Formula & Space group & System & Method & Remark & Result & expt. \\
\hline
Ga₅AlP₄Sb₂ & Pmm2, no. 25 & ε_biax = -1.5% in the (001) plane & HSE06 & without LO-TO splitting & highest zone-center phonon frequency 427 cm⁻¹ & - \\
BaSrAlGa3O8 & P3 & - & PBEsol & - & volume 14.2 Å³ per atom & - \\
ZrCuGa2 & P4/mmm & at 1.5 GPa & SG4 & - & lowest optical phonon at the zone centre (negative if imaginary) 103.4 cm⁻¹ & - \\
CdHg₃Te₂Se₂ & C2, no. 5 & - & r2SCAN & - & calculated band gap 0.00 eV & - \\
Mg3Zn3S2Se4 & Cm & +2% uniaxial strain along [010], other dimensions held & HSE06 & - & calculated smallest direct gap 2.966 eV; energy relative to the unstrained cell 2.647 meV/atom; uniaxial stress, positive in tension 1.775 GPa & - \\
zincblende zinc oxide & - & applied [001]–[110] shear of +1.12% & HSE12 & - & calculated smallest direct gap 2.863 eV & unstrained ZnO (zinc blende, F-43m): band gap 3.27 eV \\
Cd₄Hg₂STe₅ & P3m1, no. 156 & ε_biax = +1% in the (0001) plane & PET-OMAD-S (machine-learned potential) & - & energy relative to the unstrained cell 1.407 meV/atom; mean in-plane stress, positive in tension 0.695 GPa & - \\
Cd2SnGeP4 & I-4 & - & PET-MAD-S 1.6 (machine-learned potential) & - & volume 24.0 Å³ per atom & - \\
Zr₃SeS₅ & R3, no. 146 & ε_biax = +1% in the (0001) plane & rVV10 & - & energy relative to the unstrained cell 2.118 meV/atom; mean in-plane stress, positive in tension 1.414 GPa & - \\
Ga₂SeTe₂ & Cc, no. 9 & ε_biax = -1% in the (010) plane & r²SCAN+D3(BJ)-ATM & - & calculated band gap 1.47 eV & unstrained Ga2SeTe2 (defect zincblende with ordered vacancy planes, F-43m): band gap 1.22 eV (optical transmission and reflectance) \\
HfPtSi & P-62m & - & PBEsol & without LO-TO splitting & highest zone-center phonon frequency 382 cm⁻¹ & - \\
Ag4ICl3 & Pm-3m & - & HSEsol & - & calculated band gap 1.72 eV & - \\
Ga2In2As3Sb & Fmm2 & - & PBEsol & - & calculated band gap 0.00 eV & - \\
AuLiCuPSe₄ & I4̄, no. 82 & [001] axis strained uniaxially by +1.5% & HSE06 & without LO-TO splitting & highest zone-center phonon frequency 415 cm⁻¹ & - \\
FeGe2 & I4/mcm & +2.4% biaxial strain in the (110) plane, other dimensions held & HSEsol & - & density of states within about 0.2 eV of the Fermi level 0.249 states/eV per atom; spin polarisation near the Fermi level 32.17 %; largest spin moment on one atom 2.666 μB; energy relative to the unstrained cell 13.49 meV/atom; mean in-plane stress, positive in tension 5.538 GPa & unstrained FeGe2 (tetragonal Al2Cu type, I4/mcm): ordered moment 1.2 μB (for Fe) \\
Al₃PSb₂ & P3m1, no. 156 & - & HSE06 & - & calculated smallest direct gap 0.986 eV & - \\